Calculated properties

CaAl2Si2-type BaCd2As2 [P-3m1]
functional: GGA-PBE
calculated Eg: 0.16 eV
experiment: band gap = 0.73 eV (powder, photoluminescence)

HfOS [No. 198]
functional: mBJ
calculated Eg: 4.05 eV

rock-salt HfN [Fm-3m], +1% uniaxial strain along [001]
functional: optB86b-vdW
calculated Eg: 0.00 eV
experiment: unstrained HfN (Fm-3m): band gap = 0 eV (a metal, no gap)

Ba2CuIO2 [No. 166]
functional: DFT-LDA
calculated Eg: 2.11 eV

LaRbSe2 [No. 166], with the lattice vectors of RbLaS2
functional: HSEsol
calculated Eg: 2.70 eV

GeMgS3 [No. 148]
functional: HSE06@PBE
calculated Eg: 1.71 eV

half-Heusler LiZnAs [F-43m]
functional: GW (G0W0@PBEsol)
calculated Eg: 1.41 eV
experiment: band gap = 1.51 eV (300 K, optical absorption edge)

BN [No. 187], ε_biax = -4.5% in the (0001) plane
functional: non-SCC DFTB+LJ (tight binding)
calculated Eg: 4.07 eV
experiment: unstrained BN (P-6m2): optical gap = 6.04 eV (deep-UV cryogenic micro-photoluminescence of the exciton)